Simulation summary

When B1 lithium chloride is calculated with RPBE, the elastic modulus C33 is 40.3 GPa, the elastic modulus C44 is 23.5 GPa and the elastic modulus C66 is 23.5 GPa. As measured, it has a C44 of 24.95 GPa (single crystal, 295 K).
We ran revTPSS on pyrope garnet Mg3Al2Si3O12 and found that its mean atomic volume is 9.5 Å3/atom. Experiment gives Mg3Al2Si3O12 (Ia-3d) a volume of 9.40 Å³/atom (diffraction).
We ran LAK on spinel mercury chromium selenide and found that its local spin moment on Cr is 3.00 μB. Experimentally, it has an ordered moment of 3 μB (for Cr, 2 K, saturation magnetization per Cr ion).
When Cs2In2(Te4O10)(TeO3)2 (P-1, #2) is calculated with SCAN, the mean atomic volume is 18.2 Å3/atom. Experimentally, it has a volume of 17.95 Å³/atom (298 K, diffraction).
When gray arsenic (R-3m, #166) is calculated with B3LYP (remark: it relaxed far from the starting structure), the calculated Eg^dir is 2.83 eV. Measurements on As (orthorhombic, Cmce) find a band gap of 0.3 eV (approximate, electrical gap, conductivity vs temperature).
We ran RPA on MnP-type rhodium germanide (r2SCAN-optimized structure) and found that its cohesive energy is 5.29 eV/atom.
We ran HSE on half-Heusler DyNiSb and found that its mean atomic volume is 20.9 Å3/atom. Experimentally, it has a volume of 20.92 Å³/atom (diffraction).
We ran HSEsol on CsCu2I3 (Cmcm, #63) and found that its formation energy is -0.81 eV/atom.
When stannite-type copper zinc germanium selenide is calculated with r²SCAN-L, the calculated energy band gap is 0.00 eV. In experiments on Cu2ZnGeSe4 (tetragonal), the band gap is 1.63 eV.
We ran r²SCAN on B1 chromium nitride and found that its formation energy is -0.86 eV/atom. Experiment gives it a formation enthalpy of -123.1 kJ/mol, or -0.6379 eV/atom (298 K).
When Co2MnSn (Fm-3m) is calculated with DFT-LDA, the magnetic moment is 1.25 Bohr magnetons per atom. In experiments on it, the saturation moment per atom is 1.27 μB.
When AlB2-type holmium diboride is calculated with MACE-MPA-0 (a learned potential that was trained on PBE), at its own relaxed structure and not DFT's, the mean atomic volume is 11.7 Å3/atom. Measurements on it find a volume of 11.85 Å³/atom (diffraction).
We ran r²SCAN+D4 on chromium tribromide (R-3, #148) (remark: with HSE06's ε∞) and found that its maximum Gamma-point phonon wavenumber with the LO-TO correction is 313 cm-1.
We ran r²SCAN+rVV10 on α-indium(I) chloride and found that its cohesive energy is 2.99 eV/atom. When it is measured, the cohesive energy is 2.95 eV per atom.
We ran GGA-PBE on KBOC (R3m, #160) and found that its formation energy is -2.38 eV/atom.
When chalcopyrite silver indium selenide (I-42d, #122) is calculated with optB86b-vdW, the formation energy is -0.35 eV/atom. Experimentally, AgInSe2 (I-42d) has a formation enthalpy of -241.8 kJ/mol.
We ran GGA-PBEsol on Cs3Cu2I5 (Pnma, #62) and found that its mean atomic volume is 40.9 Å3/atom. Experiment gives it a volume of 42.57 Å³/atom (diffraction).
When brownmillerite-type dicalcium ferrite is calculated with HSE06+D3, the elastic modulus C33 is 241 GPa, the elastic modulus C44 is 72.3 GPa and the elastic modulus C66 is 69.0 GPa.
We ran HSEsol on gamma-silicon nitride and found that its calculated Eg^dir is 4.79 eV. Experiment gives it a band gap of 4.8 eV (c (cubic)).
When potassium iodide (Fm-3m, #225) is calculated with r²SCAN+D4 (remark: without LO-TO splitting), the top zone-centre optical mode is 105 cm-1. In the lab, KI (Fm-3m) shows a highest zone-centre phonon of 101 cm⁻¹ (film, far-infrared transmission).
We ran r²SCAN+D3 on Ba2B10O17 (P-1) and found that its unit-cell parameter a is 6.705 Å, its unit-cell edge length b is 9.817 Å, its lattice parameter c is 9.968 Å, its angle between the b and c axes is 77.09 °, its beta is 83.46 ° and its γ is 73.69 °.
When bismuth tellurochloride (P63mc, #186) is calculated with LAK, the mean atomic volume is 35.5 Å3/atom.
When monoclinic copper(II) fluoride is calculated with r²SCAN+D4, the mean atomic volume is 11.4 Å3/atom. In experiments on CuF2 (P21/c), the volume is 11.45 Å³/atom (diffraction).
When Hg3AsS4Br (P63mc, #186) is calculated with optB88-vdW, the mean atomic volume is 25.8 Å3/atom.